Within DFT-r2SCAN, UAsSe [P4/nmm] is found to have a surface energy weighted by Wulff facet area fractions of 0.63 J/m2, a largest {hkl} Wulff area fraction of 43 %, a Wulff shape flatness of 1.88, an elongation of the equilibrium crystal habit of 1, a Wulff shape sphericity Ψ of 0.86 and an energy of formation of a 5 nm nanocrystal of -1.209 eV atom⁻¹.
Heusler Au2HfIn (111) (different surface termination) was studied in DFT-PBE, where its surface energy equals 0.90 J/m2.
As2O2Th2Zn [P-4m2, tetragonal] was studied in DFT-r2SCAN, where its surface energy weighted by Wulff facet area fractions equals 1.08 J/m2, its Wulff shape flatness equals 1.12, its elongation of the equilibrium crystal habit equals 1, its Wulff shape sphericity Ψ equals 0.94 and its energy of formation of a 5 nm nanocrystal equals -2.224 eV atom⁻¹.
ClLuMoO4 [P-1, triclinic] was studied in DFT-r2SCAN, where its electron polaron level below the CBM equals 2.05 eV, its self-trapping energy E_ST for electrons equals 0.74 eV and its Mo-centered electron polaron level depth equals 2.05 eV.
GeLiMgRu (331) [F-43m, cubic] was studied in DFT-r2SCAN, where its surface energy equals 0.93 J/m2.
Within DFT-r2SCAN, orthorhombic samarium(III) fluoride is found to have an elongation of the equilibrium crystal habit of 1.01, a Wulff shape flatness of 1.06, a surface energy weighted by Wulff facet area fractions of 0.72 J/m2 and an energy of formation of a 5 nm nanocrystal of -4.412 eV atom⁻¹.
In the lab, KHF2 (I4/mcm) shows a bulk modulus of 25.1 GPa (powder). KHF2 (potassium hydrogen difluoride) [Pa-3, cubic] was studied in r2SCAN+rVV10, where its elastic bulk modulus equals 26 GPa, its modulus of elasticity in shear equals 5 GPa and its Young's modulus equals 15 GPa.
Bi2ClLuO4 [P4/mmm, tetragonal] was studied in DFT-r2SCAN, where its enthalpy of formation equals -2.20 eV atom⁻¹.